Simulation summary

We ran DFT (PBE) on the (110) surface of Pd in Fm-3m (11.1 Å film) and found that its E_surf is 1.67 J/m2. When Pd (fcc, Fm-3m) is measured, the mean surface energy is 2.1 J/m².

When ordered Ge1.5Si1.5N4 in P-6 is calculated with DFT (r2SCAN), the calculated largest E_g near the Fermi energy is 3.721 eV and the calculated energy separation between the highest filled and lowest empty states is 3.721 eV.

We ran DFT (r2SCAN) on Pb2Cd3HgSe2Te4 in Cm and found that its ρ_calc is 6.712 g/cm3, its average nearest-neighbor distance is 2.772 Å, its a-axis lattice constant is 16.50 Å, its b lattice parameter is 4.563 Å, its lattice constant c is 11.16 Å and its angle between the a and c axes of the conventional cell is 107.5 °.

We ran DFT (PBEsol) on a sheet of Zr2Sn2S4Te3Se and found that its average DOS within approximately ±0.4 eV of the Fermi level is 0.293 states/eV per atom and its mixing energy relative to isostructural ZrSnS2Se2 and ZrSnS2Te2 sheets is 0.537 meV/atom.

When a neutral B vacancy (site 3 of 4) in AlB4P5 in Cm (30-atom cell, from the pure elements) is calculated with DFT (PBE), the formation energy E_f is 3.12 eV.

We ran DFT (PBEsol) on a MgCdZnTe3(10-10) slab in P6_3mc (11.6 Å thick film) and found that its average nearest-neighbor distance is 2.688 Å, its geometric slab thickness excluding atomic radii is 9.849 Å and its minimum interatomic distance is 2.524 Å.

We ran DFT (r2SCAN) on an isolated sheet of Sc2Ge2S5 in P-3m1 (thickness 1 layer) and found that its ionization potential (IP) is 6.18 eV.

We ran DFT (PBE) on the (11-20) surface of PbSi9 in R3m (7.9 Å film) and found that its E_surf is 1.12 J/m2.

When rhombohedral CrCl3 in R-3 is calculated with mBJ, the maximum spin magnetic moment on a single atom is 2.753 μB. When CrCl3 (R-3) is measured, the ordered moment is 2.86 μB (single crystal, for Cr, 5.5 K, single-crystal neutron diffraction).

When Ba2Pd4Bi3As in I4mm is calculated with SevenNet-0 (machine-learned potential) (remark: doubtful: it relaxed to a cell whose proportions differ from the given one's by over 8%), the average volume per atom is 27.7 Å^3/atom.

When manganese in Fm-3m is calculated with DFT (PBE) (remark: doubtful), the average volume per atom is 10.8 Å^3/atom. Experiment gives Mn (I-43m) a volume of 12.21 Å³/atom (298 K, diffraction).

When an anti-ThCr2Si2-type La2BiO2(100) slab (4.1 Å thick film) is calculated with DFT (r2SCAN), the average DOS within approximately ±0.2 eV of the Fermi level is 0.410 states/eV per atom.